Computed values

r2SCAN gives Li2BeSiTe4 (I-4) (at 2 GPa) (remark: without LO-TO splitting) a highest Γ-point phonon frequency of 463 1/cm.
r²SCAN+D3(BJ) gives ScClIBr (C2, #5) an E_f of -2.1 eV per atom.
PBEsol gives ordered Ba0.5Sr0.5O (P4/mmm, #123) a calculated smallest direct gap of 2.057 eV.
r2SCAN gives MgAg2SiTe4 (I-42m, #121) an E_f of -0.3 eV per atom.
HSE06 predicts that Ag2CdSiS2Se2 (Fmm2, #42) has a calculated band gap of 1.6 eV.
Stillinger-Weber (force field) gives Hg2SSe (P3m1) a VRH shear modulus G of 21.30 GPa, a modulus of elasticity (Hill average) of 57.09 GPa, a ΔE (vs. I-42d phase) of 3.59 meV atom⁻¹, an isotropic Poisson ratio (VRH) of 0.340, a polycrystalline P-wave velocity of 3.313 km s⁻¹ and a polycrystalline transverse sound velocity of 1.631 km s⁻¹.
r2SCAN predicts that TiIrCu (Cmcm, #63) (under 2.5 GPa) has a volume of 14 Å³/atom.
PET-MAD-S 1.6 (machine-learned potential) predicts that ordered Mg0.8Cd0.2S (R3m, #160) has a volume of 23 Å³/atom.
HSE06 gives Y2GaC (R-3m, #166) a calculated band gap of 0.0 eV.
PBEsol gives Cu2ZrP2 (P-3m1) (on the lattice of Cu2ZrAs2) (remark: without LO-TO splitting) a highest Γ-point phonon frequency of 295 1/cm.
HSE06 gives Mn2RuC6As6 (P-31m, #162) (remark: without LO-TO splitting) a highest Γ-point phonon frequency of 1164 1/cm.
CAM-B3LYP+SOC predicts that KAg2PTe4 (I-42m) (remark: doubtful) has a calculated band gap of 3.7 eV.
PET-OMAD-S (machine-learned potential) gives Sc2RuP (Amm2, #38) (remark: doubtful: it relaxed to a cell whose proportions differ from the given one's by over 8%) a volume of 17 Å³/atom.
HSE06 gives Au3Ge (Pm-3m, #221) an E_f of 0.1 eV per atom.
r²SCAN+rVV10 predicts that LiInTe2 (P-3m1) (+1.5% uniaxial strain along [11-20]) has a strain energy per atom of 1.002 meV atom⁻¹ and a stress along the uniaxial loading direction (positive for tension) of 0.777 GPa.
HSE06 predicts that MgCd4O5 (I4/m) (+2% biaxial strain in the (100) plane) has a c-axis lattice parameter of 4.712 Å, a density ρ of 7.296 g/cc, a mean nearest-neighbor separation of 2.218 Å, a smallest first-neighbour distance of oxygen of 2.133 Å, a d_max from O to its first coordination shell of 2.531 Å and a perpendicular strain ε⊥ along the (100) normal of -1.945 %.
r²SCAN+rVV10 gives SnGe2Sb2Te6 (R3m, #160) a volume of 31 Å³/atom.
optB88-vdW gives VMoS4 (Pm, #6) a volume of 18 Å³/atom.
r2SCAN predicts that V4Ni (C2/m) (-1.5% biaxial strain in the (001) plane) has a volume of 12 Å³/atom.
r2SCAN gives plutonium trichloride (PuCl3) (P6_3/m, #176) ((0001) biaxial strain, ε = +4.5%) (remark: doubtful) an electronic density of states near the Fermi level (within about 0.2 eV) of 1.249 states/eV per atom and a spin polarisation near the Fermi level of 100 %.
WC gives TiAgInSn (Pmmm) (on the lattice of ZrAgInSn) an electronic density of states near the Fermi level (within about 0.2 eV) of 0.572 states/eV per atom and a mean Fermi velocity ⟨vF⟩ of 4.153 10⁵ m/s.
LC-ωPBE predicts that tetragonal SrHfO3 (I4/mcm) (+1.5% biaxial strain in the (110) plane) has a calculated band gap of 11.1 eV. Experimentally, unstrained SrHfO3 (cubic perovskite, Pm-3m) has a band gap of 6.1 eV.
r²SCAN+D4 gives IGZO (InGaZnO4) (R3m, #160) (+2% [0001] uniaxial strain) a volume of 12 Å³/atom.
r²SCAN+rVV10 predicts that GaNbO4 (C2/m) has a volume of 12 Å³/atom. As measured, GaNbO4 (C2) has a volume of 12.59 Å³/atom (diffraction).